formula  symmetry  system  functional  result  observed
SnZn₃  R3̄m  -  GGA-PBEsol  DOS near EF (about ±0.2 eV) 0.305 states/eV per atom; ⟨vF⟩ 11.19 10⁵ m/s; VRH shear modulus G 17.87 GPa; Young's modulus (Voigt–Reuss–Hill average) 49.13 GPa; elastic constant C11 78.86 GPa; elastic constant C12 56.28 GPa  -
BaMg₂Pt  R3m  -  WC  DOS near EF (about ±0.2 eV) 0.616 states/eV per atom; ⟨vF⟩ 4.599 10⁵ m/s  -
InLiMoOs  F4̄3m  -  mBEEF  DOS near EF (about ±0.2 eV) 0.094 states/eV per atom  -
AlLa₃S  Pm3̄m  at the lattice parameters of La₃ScS  SCAN  DOS near EF (about ±0.2 eV) 0.584 states/eV per atom  -
In₃Ti₄  P6/mmm  -  GGA-PBEsol  DOS near EF (about ±0.2 eV) 0.559 states/eV per atom  -
GeSi₄Sn₃  R3m  -  r2SCAN+SOC  DOS near EF (about ±0.2 eV) 0.166 states/eV per atom  -
CuPt₂Zr  I4/mmm  -  LDA  DOS near EF (about ±0.2 eV) 0.392 states/eV per atom; ⟨vF⟩ 5.433 10⁵ m/s  -
Fe₃Ge  Fm3̄m  +2.4% strain applied along the [111] axis  BEEF-vdW  DOS near EF (about ±0.2 eV) 0.865 states/eV per atom; ⟨vF⟩ 3.241 10⁵ m/s; spin polarization ratio near the Fermi energy -29.88 %; largest atomic spin magnetic moment 2.538 μB; E_strain 5.744 meV/atom; uniaxial tensile stress (negative in compression) 6.216 GPa  unstrained Fe3Ge (Pm-3m): ordered moment 2.2 μB (for Fe, by magnetisation measurements)